- pyrophanite (MnTiO3): r²SCAN+U ΔHf -2.84 eV atom⁻¹ [measured: formation enthalpy -2.81 eV/atom (298 K)]
- Sn5AsSe4 (space group I4/m, no. 87): DFT-r2SCAN ΔHf -0.32 eV atom⁻¹
- PbHg2F6 (space group Immm, no. 71): DFT-r2SCAN ΔHf -1.93 eV atom⁻¹
- WOSCl (space group C2/m, no. 12): r²SCAN+rVV10 ΔHf -1.45 eV atom⁻¹
- Rb2KBiF6 (space group Fm-3m): DFT-HSE06 ΔHf -2.67 eV atom⁻¹
- Pt2AlP (space group Pmn21): DFT-r2SCAN ΔHf -0.72 eV atom⁻¹
- Bi2WO6 (space group Fmm2): r²SCAN+D4 ΔHf -1.88 eV atom⁻¹ [measured: Bi2WO6 (Pca21): formation enthalpy -1441 kJ/mol (oxide-melt solution calorimetry)]
- MoB (space group I41/amd, no. 141), no spin: DFT-r2SCAN ΔHf -0.53 eV atom⁻¹ [measured: MoB (I41/amd): formation enthalpy -103.9 kJ/mol (powder, 298 K)]
- KNiIn8 (space group Fm-3m): DFT-r2SCAN ΔHf -0.08 eV atom⁻¹
- NaInSe2 (space group I-42d, no. 122): DFT-PBEsol ΔHf -0.77 eV atom⁻¹
- CsLaO2 (space group P63/mmc, no. 194): DFT-r2SCAN ΔHf -2.80 eV atom⁻¹
- PdTeSe (space group P3m1, no. 156): r²SCAN+rVV10 ΔHf -0.34 eV atom⁻¹
- double perovskite NaLa2TaO6: DFT-PBEsol ΔHf -3.13 eV atom⁻¹
- Li3CuCl4 (space group I4/mcm, no. 140): r²SCAN+rVV10 ΔHf -1.71 eV atom⁻¹
- In2TiOF4 (space group Pnma): r²SCAN+rVV10 ΔHf -2.70 eV atom⁻¹
- Na2Sr2Ti4VSi2O16(PO4) (space group C2, no. 5): DFT-r2SCAN ΔHf -3.06 eV atom⁻¹
- RbNaTa2O6 (space group C2/m, no. 12): DFT-r2SCAN ΔHf -2.83 eV atom⁻¹
- Ta3MoC4 (space group Pm-3m, no. 221): DFT-r2SCAN ΔHf -0.47 eV atom⁻¹
- AgInGeSe4 (space group I-4, no. 82): DFT-r2SCAN ΔHf -0.43 eV atom⁻¹
- LaCuBi2 (space group I4/mmm, no. 139): r²SCAN+rVV10 ΔHf -0.64 eV atom⁻¹
- CaIn4I2Br4 (space group P4/mnc, no. 128): r²SCAN+rVV10 ΔHf -1.03 eV atom⁻¹
- ZnAl2GeN4 (space group Pmn21, no. 31): r²SCAN+rVV10 ΔHf -1.04 eV atom⁻¹
- ScCoB2 (space group Pnma): DFT-r2SCAN ΔHf -0.66 eV atom⁻¹
- Sr2RuH4 (space group P4/mmm, no. 123): DFT-r2SCAN ΔHf -0.51 eV atom⁻¹
- Sc2(CN2)3 (space group P6/mmm, no. 191): DFT-r2SCAN ΔHf -0.81 eV atom⁻¹
- LiGeBr3 (space group P63): r²SCAN+rVV10 ΔHf -1.00 eV atom⁻¹
- SnP (space group P-3m1, no. 164), no spin: DFT-r2SCAN ΔHf 0.03 eV atom⁻¹
- NbIn (space group P4/nmm, no. 129): DFT-r2SCAN ΔHf 0.00 eV atom⁻¹
- CsIClF (space group P21/m, no. 11): DFT-r2SCAN ΔHf -1.65 eV atom⁻¹
- ordered Sc0.2Ga0.8N (space group P3m1, no. 156): r²SCAN+rVV10 ΔHf -0.93 eV atom⁻¹
- Y2Zr3O9 (space group P-1, no. 2): DFT-r2SCAN ΔHf -3.81 eV atom⁻¹
- Na6YBi3 (space group Immm, no. 71): r²SCAN+rVV10 ΔHf -0.53 eV atom⁻¹